First-principles data

[PBEsol] TiO2(B) [C2/m], -0.75% biaxial strain in the (100) plane: volume = 11.8 Å^3/atom; vs measured: unstrained TiO2 (P42/mnm): volume 10.39 Å³/atom (diffraction)
[LDA] rock-salt InN [Fm-3m]: volume = 12.2 Å^3/atom; vs measured: InN (P63mc): volume 15.39 Å³/atom (diffraction)
[r2SCAN+D3(BJ)] LiBiSCl2 [Cmcm, No. 63]: volume = 21.6 Å^3/atom
[PET-OMAD-S (machine-learned potential)] SiGe5N8 [I-4], -1% biaxial strain in the (001) plane: volume = 10.9 Å^3/atom
[PBEsol] Mn6GaSn [P-6m2, No. 187], +0.8% uniaxial deformation along [0001]: volume = 12.4 Å^3/atom
[PBEsol] Co4HfZrSi4 [C2/m, No. 12], (010) in-plane biaxial strain of +1%: volume = 13.2 Å^3/atom
[PBE+D3(BJ)] SiO2 [P6222], +0.75% biaxial strain in the (10-10) plane: volume = 13.9 Å^3/atom; vs measured: unstrained SiO2 (P6222): volume 13.23 Å³/atom (diffraction)
[r2SCAN] Sc2GeHfO7 [Cm, No. 8]: volume = 13.5 Å^3/atom
[r2SCAN] Sn3Ge4Si3 [Cm, No. 8]: volume = 25.1 Å^3/atom
[r2SCAN+rVV10] hexagonal HfB2: volume = 9.8 Å^3/atom; vs measured: volume 9.90 Å³/atom (diffraction)
[SevenNet-l3i5 (machine-learned potential)] PbGeSSe [P4/mmm, No. 123]: volume = 25.5 Å^3/atom
[PBEsol] fluorite-type NiSi2: volume = 13.1 Å^3/atom; vs measured: volume 13.17 Å³/atom (diffraction)
[SevenNet-l3i5 (machine-learned potential)] Sn3N4 [P31c, No. 159]: volume = 17.5 Å^3/atom
[PBEsol+D3(BJ)] In6AsSb5 [P3m1, No. 156]: volume = 33.0 Å^3/atom
[PBEsol] Ti3Cr2N5 [C2/m, No. 12], (010) in-plane biaxial strain of +1.6%: volume = 9.2 Å^3/atom
[r2SCAN+D3(BJ)] orthorhombic MgSiN2: volume = 10.5 Å^3/atom
[rev-vdW-DF2] Pb3HgVP4 [P-43m, No. 215], at 8 GPa: volume = 24.4 Å^3/atom
[PBEsol] Sc5In2N7 [I4/mmm, No. 139], at 6 GPa: volume = 11.3 Å^3/atom
[r2SCAN] Co4GeSi3 [R3, No. 146]: volume = 11.0 Å^3/atom
[LDA] Sc2GaN3 [P-3m1], -2.4% uniaxial strain along [11-20]: volume = 10.2 Å^3/atom
[PBEsol] Ba2YCu3O8 [P4/mmm, No. 123]: volume = 12.1 Å^3/atom
[EAM (force field)] dhcp Ag, initial structure: P63/mmc: volume = 17.1 Å^3/atom; vs measured: volume 18.04 Å³/atom (diffraction)
[LDA] SnSiC2 [P3m1, No. 156]: volume = 12.6 Å^3/atom
[PBEsol] Ti2CoCu [P4mm, No. 99]: volume = 13.3 Å^3/atom
[PBEsol] Al5InAs3P3 [P1, No. 1]: volume = 22.4 Å^3/atom
[PBE] TiVW [Imma]: volume = 16.1 Å^3/atom
[LDA] CsCl-type OsSi: volume = 12.4 Å^3/atom; vs measured: OsSi (P213): volume 13.22 Å³/atom (diffraction)
[SevenNet-l3i5 (machine-learned potential)] Ga4SeS3 [Pm]: volume = 24.4 Å^3/atom
[PBE] CuZnTi2O6 [R3, No. 146]: volume = 10.6 Å^3/atom
[r2SCAN] ZrHfC2 [P4/mmm, No. 123]: volume = 12.8 Å^3/atom
[LDA] TiMoGe [R3m, No. 160]: volume = 16.9 Å^3/atom
[PBE+D3] Si3C2Ge [Imm2, No. 44]: volume = 13.2 Å^3/atom